Simulation summary

When trigonal MoNbS4 (P-3m1) is calculated with PBE+D3(BJ), the calculated density is 4.896 g/cc, the average nearest-neighbor distance is 2.431 angstrom, the lattice constant a is 3.224 angstrom, the lattice parameter c is 23.90 angstrom and the mean distance d_avg of the 6 nearest atoms from the Nb site is 2.449 angstrom.
We ran GGA-PBEsol on orthorhombic PbSnO3 (lead metastannate) (Imma) and found that its calculated density is 9.185 g/cc, its average nearest-neighbor distance is 2.172 angstrom, its lattice constant a is 5.754 angstrom, its b-axis length is 8.070 angstrom, its lattice parameter c is 5.823 angstrom and its mean distance d_avg of the 5 nearest atoms from the Pb site is 2.579 angstrom. When PbSnO3 (phase not stated) is measured, the density is 8.1 g/cm³.
We ran GGA-PBEsol on cubic MnS2 (manganese disulfide) (Pa-3) (collinear AFM, moments changing sign from one (111) plane to the next) and found that its calculated density is 4.901 g/cc and its average nearest-neighbor distance is 2.258 angstrom. When MnS2 (hauerite, Pa-3) is measured, the density is 3.46 g/cm³ (from specific gravity).
When trigonal MoV2TiN4 (P3m1) (ordering with P3m1 symmetry, 4% of pairs unlike) is calculated with GGA-PBEsol, the calculated density is 6.952 g/cc, the average nearest-neighbor distance is 2.079 angstrom, the lattice constant a is 2.781 angstrom and the lattice parameter c is 21.52 angstrom.
When monoclinic Cr2NaKSe4 (C2/m) (collinear AFM, moments changing sign from one (100) plane to the next) is calculated with GGA-PBEsol, the calculated density is 4.669 g/cc and the average nearest-neighbor distance is 2.660 angstrom.
When tetragonal Pb2ScTaO6 (lead scandium tantalate) (P4/mmm) is calculated with GGA-PBE, the calculated density is 8.869 g/cc, the average nearest-neighbor distance is 2.160 angstrom, the lattice constant a is 4.084 angstrom, the lattice parameter c is 8.264 angstrom and the mean distance d_avg of the 6 nearest atoms from the Sc site is 2.080 angstrom.
We ran r²SCAN on monoclinic InCdS2Cl (P2/m) and found that its calculated density is 4.472 g/cc, its average nearest-neighbor distance is 2.575 angstrom, its lattice constant a is 4.208 angstrom, its b-axis length is 3.714 angstrom, its lattice parameter c is 7.924 angstrom and its interaxial angle β in the conventional cell is 101.5 °.
We ran GGA-PBE on hexagonal HgPb5Te6 (P-6m2) and found that its calculated density is 6.538 g/cc, its average nearest-neighbor distance is 3.151 angstrom, its lattice constant a is 5.496 angstrom, its lattice parameter c is 19.44 angstrom and its mean distance d_avg of the 4 nearest atoms from the Pb site is 3.188 angstrom.
When CuZnO2 (R-3m) is calculated with GGA-PBEsol, the calculated density is 7.014 g/cc, the average nearest-neighbor distance is 2.119 angstrom, the lattice constant a is 3.001 angstrom, the lattice parameter c is 14.66 angstrom and the shortest Cu–X distance (X any atom) is 2.120 angstrom.
When antifluorite disodium oxide ((110) biaxial strain, ε = +1.6%) is calculated with GGA-PBEsol, the calculated density is 2.383 g/cc, the average nearest-neighbor distance is 2.393 angstrom, the minimum first-shell coordination distance d_min of Na is 2.393 angstrom, the longest Na–neighbour distance in the first coordination sphere is 2.430 angstrom and the strain along the (110) plane normal is -0.986 %. As measured, unstrained Na2O (Fm-3m) has a density of 2.36 g/cm³.
We ran GGA-PBEsol on rhombohedral BiCu (R-3m) and found that its calculated density is 10.75 g/cc, its average nearest-neighbor distance is 2.762 angstrom, its lattice constant a is 3.888 angstrom, its lattice parameter c is 9.651 angstrom and its mean distance d_avg of the 6 nearest atoms from the Bi site is 2.762 angstrom.
We ran GGA-PBEsol on cubic silicon diarsenide and found that its calculated density is 5.388 g/cc, its average nearest-neighbor distance is 2.456 angstrom, its lattice constant a is 6.031 angstrom and its mean distance d_avg of the 4 nearest atoms from the As site is 2.495 angstrom. In experiments on it, a = 6.023 Å (diffraction). In experiments on SiAs2 (Pbam), the density is 4.3 g/cm³.